Computed values

MoWTaP3 in P-6 | PBE+rVV10L | DOS near E_F (about ±0.2 eV) 0.332 states/eV per atom
B1 NbC, uniaxial strain ∥ [110]: -1.2% | PET-OMAD-S (machine-learned potential) | average volume per atom 11.0 Å³ per atom [measured: unstrained NbC (Fm-3m): volume = 11.16 Å³/atom (diffraction)]
TaP in P-6m2, keeping the MoP lattice | LDA (VWN) | DOS near E_F (about ±0.2 eV) 0.158 states/eV per atom | mean Fermi velocity ⟨v_F⟩ 4.546 10⁵ m/s
LiI in Fm-3m | PBE | average volume per atom 27.7 Å³ per atom [measured: volume = 27.00 Å³/atom (diffraction)]